Calculated properties

Li3InGa (R3m) | PBEsol | average volume per atom: 16.7 Å3/atom
orthorhombic Ge₂IrNi (No. 31), (100) slab, 7.3 Å film | PBE | surface energy γ: 1.54 J m-2
CdI₂, 2D slab | BLYP+D3(BJ) | IP: 6.09 eV
TiCoCu2 (Pmmm) | MACE-MPA-0 (machine-learned potential) | average volume per atom: 12.8 Å3/atom
orthorhombic ISSb (No. 62), Cl_S, 1 in 8 | PBE+D3(BJ) | a: 8.459 Å | unit-cell edge length b: 4.070 Å | c: 10.16 Å | mean dopant–neighbour distance over the 3 closest atoms: 2.849 Å | lattice volume change on a per-atom basis: 1.150 %
3R-S₂W (No. 160), 2D slab, 3 layers | revTPSS | calculated lowest direct bandgap: 1.736 eV; vs experiment: bulk S2W (3R, R3m): smallest direct gap = 2.06 eV (77 K, A exciton transition energy, exciton binding not added)
boron subarsenide (AsB₆), Oᵢ⁰, 56-atom cell, As-rich | PBEsol | E_form: -1.45 eV
FeSeS (Pmn21) | PBEsol | vt (polycrystal): 4.279 km s⁻¹ | Debye temperature from elastic constants: 577.2 K
MnInAlO4 (Imma), neutral O interstitial, 28-atom cell | PBEsol (remark: not the ground state) | total magnetic moment per cell: 20 μB | largest atomic spin magnetic moment: 4.414 μB
FeOCl (Pmmn), sheet, 2 layers | optB88-vdW (remark: not the ground state) | cleavage energy: 0.31 J m-2
Re2B (I4/mcm), (101) surface, 5.2 Å film | LDA | DOS within ~0.2 eV of EF: 0.670 states/eV per atom
tetragonal O₆Sr₂TiZr (No. 87), (100) slab, 5.6 Å film | PBEsol | EA: 1.81 eV
tetragonal Ga₆InN₈Y (No. 111), Zn_Ga (site 1 of 3), 1 in 12 | LDA (remark: doubtful) | total magnetic moment per cell: 0.333 μB | largest atomic spin magnetic moment: 0.075 μB
hexagonal C₂SiTa (No. 186), (101̄0) slab, 11.1 Å film | PET-OMat-S (machine-learned potential) | surface energy γ: 1.52 J m-2
hexagonal B₄MoNb (No. 191) | PBEsol | average volume per atom: 8.8 Å3/atom
Ta2NbC3 (P-3m1), neutral Ta-on-Nb antisite, 24-atom cell, from the pure elements | PET-OMat-S (machine-learned potential) | E_form: -0.21 eV
fcc Pd, Pdᵢ⁰, 27-atom cell, from the pure elements | MEAM (force field) | E_form: 7.10 eV
B2 FeTi, Ag_Fe, 1 in 16 | PBEsol | a: 2.934 Å | mean dopant–neighbour distance over the 8 closest atoms: 2.622 Å | lattice volume change on a per-atom basis: 2.196 %
trigonal BrCdI (No. 156) | PBE+D3 | average volume per atom: 32.9 Å3/atom
NiSbS (P213), (001) surface, 5.9 Å film | PBE (remark: doubtful: it includes the strain energy of another functional's geometry) | surface energy γ: 0.54 J m-2
Sn4S5Se3 (P3m1), sheet, 2 layers | HSE06@PBE (remark: doubtful) | IP: 6.49 eV
AlGa3Te2SeS, sheet | PBEsol+D3 (remark: doubtful) | IP: 5.46 eV
wurtzite ClLi, (112̄0) slab, 13.7 Å film | PBE | calculated lowest direct bandgap: 5.870 eV; vs experiment: bulk ClLi (Fm-3m): band gap = 9.4 eV
rhombohedral ordered Zr₀.₅Ti₀.₅C (No. 166), (112̄0) slab, 4.8 Å film | PBEsol | calculated band gap: 0.00 eV
orthorhombic AlInN₈Sc₄Y₂ (No. 69) | AM05 (remark: doubtful: it includes the strain energy of another functional's geometry) | formation energy referenced to the Pmmm phases of YSc₂AlN₄ and YSc₂InN₄: 0.455 meV atom⁻¹
beta-cristobalite O₂Si (No. 122), (110) slab, 5.3 Å film | PBEsol | EA: 3.31 eV; vs experiment: O2Si (phase not stated): electron affinity = 0.9 eV
r-BN (No. 160) | MS2 | me*: 0.50 m₀
monoclinic Br₆IrTi (No. 5), 2D slab, 1 layer | LDA | magnetic moment: 0.12 μ_B/atom
AlInGaSe2S (Cm) | PBE+D3(BJ) | average volume per atom: 24.9 Å3/atom
orthorhombic AuLiS (No. 70), Cd_Li, 1 in 8 | PBE+D3 (remark: doubtful: it includes the strain energy of another functional's geometry) | substitution energy E_sub: 2.42 eV
MgCdZnTe3 (P3m1), (11-20) surface, 6.8 Å film | PBEsol+D3 | calculated band gap: 1.82 eV
wurtzite TeZn, (112̄0) slab, 6.4 Å film | PBEsol | surface energy γ: 0.31 J m-2; vs experiment: TeZn (F-43m): surface energy = 0.56 J/m² ((110) face, fracture energy, fracture experiments)